| Crystal | Symmetry | Case | Method | Remark | Result | experiment |
|---|---|---|---|---|---|---|
| CdTe (cadmium(II) telluride) | - | Bi_Te defect, 1/16 substitution | r2SCAN | - | net spin magnetization integrated over the cell 1 μB; maximum local spin moment 0.144 μB | - |
| Te7Se5 | P1 | - | rev-vdW-DF2 | doubtful: it includes the strain energy of another functional's geometry | enthalpy of formation 0.0 eV/atom | - |
| ZnIn₂S₄ (zinc thioindate) | I4₁/amd, tetragonal | neutral Zn_In defect, supercell of 28 atoms | PBEsol | - | average outward relaxation of the first-neighbor shell around the defect -0.086 Å; largest atomic shift in the host crystal 0.104 Å | - |
| Bi₃SbTe₆ | Pm, monoclinic | two-dimensional (2D) nanosheet, 1 layer thick | r²SCAN+D3(BJ) | doubtful | hole conductivity effective mass (directional harmonic mean) 0.518 m0 | - |
| SrPbZrTiO₆ | Pmm2, orthorhombic | - | rSCAN | - | hole conductivity effective mass (directional harmonic mean) 0.575 m0 | - |
| NbS₂ (niobium(IV) sulfide) | - | neutral Va_Nb defect in a sheet, supercell of 36 atoms | LDA | - | E_vac − EF 5.7 eV | - |
| Cs₃Rb₂Br₂I₃ | I4/mmm, tetragonal | neutral Br_I defect (next to 2 Cs and 4 Rb), 30-atom host supercell, chemical potentials taken from the elemental phases | PBEsol | - | formation enthalpy -0.4 eV | - |
| AlTaO₄ (aluminum orthotantalate) | Cmmm, orthorhombic | W_Ta defect, 1/4 substitution | r2SCAN | - | calculated largest energy gap near the Fermi level 1.079 eV; calculated HOMO-LUMO gap 0.657 eV | - |
| ordered Hf₀.₇₅Zr₀.₂₅N | Imm2, orthorhombic | - | PBE | - | enthalpy of formation -1.6 eV/atom | - |
| NbMo₃N₄ | P6̄m2, hexagonal | neutral Va_Mo defect (site 2 of 2), supercell of 32 atoms | r2SCAN | - | DOS near EF (about ±0.4 eV) 0.345 states/eV per atom | - |
| trigonal caesium antimony bromide | - | - | PBE | - | lattice parameter a 8.141 Å; unit cell dimension c 9.949 Å | a = 7.896, c = 9.699 Å (trigonal layered halide perovskite, synchrotron powder XRD) |
| CuBiSCl2 | Cmcm | Sn substituting for Bi, 16.7% Sn | optB88-vdW | doubtful: the run may have ended in a false, metastable or unconverged electronic or spin state | net spin magnetization integrated over the cell 0.002 μB; maximum local spin moment 0.000 μB | - |
| MoAsF | R3m, rhombohedral | two-dimensional (2D) nanosheet, 3-layer-thick film | HSE03 | doubtful | valence band maximum below the vacuum level 6.2 eV | - |
| ordered Ga₀.₅Al₀.₅P (112̄0) | P3m1, trigonal | 7.7 Å thick film | HSE06@PBE | - | electron affinity χ 3.6 eV | - |
| MnFeCo (1 0 0) | I4mm, tetragonal | 5.6 Å thick film | PBEsol | - | spin polarization near EF -19.36 % | - |
| rhombohedral germanium(II) telluride (112̄0) | - | 4.2 Å thick film | PBE | - | calculated band gap 0.5 eV | bulk GeTe (R3m): optical gap 0.5 eV |